DFT results

InF3 (indium fluoride) (Pm-3m), -3.6% biaxial strain in the (001) plane, other dimensions held; DFT-PBEsol; electron effective mass: 0.43 electron masses
Pb2BiTaO6 (Amm2), -1.5% biaxial strain in the (100) plane; DFT-PBEsol; energy relative to the unstrained cell: 2.668 meV/atom; mean in-plane stress, positive in tension: -1.493 GPa
ZrMoN2 (P-6m2), +1% biaxial strain in the (0001) plane; vdW-DF-cx (remark: without LO-TO splitting); highest zone-center phonon: 588 cm⁻¹
Al2Te3 (aluminum telluride) (R3); DFT-PBEsol (remark: without LO-TO splitting); highest zone-center phonon: 393 cm⁻¹
LaNi2Ge2 (I4/mmm); DFT (LDA); calculated band gap: 0.0 eV; vs measured: band gap = 0 eV (a metal, no gap)
Pb3Ge2Si (P3m1); DFT-PBE; formation energy: 0.3 eV per atom
WV6N7 (R-3); PET-OMat-S (machine-learned potential); shear modulus (Hill average): 102.3 GPa; Young's modulus (Hill average): 273.4 GPa; elastic constant C11: 424.8 GPa; elastic constant C12: 201.8 GPa; elastic constant C13: 213.7 GPa; elastic constant C33: 401.4 GPa
Al3Ga3N4As2 (P3m1); DFT-PBEsol; density of states within about 0.4 eV of the Fermi level: 0.148 states/eV per atom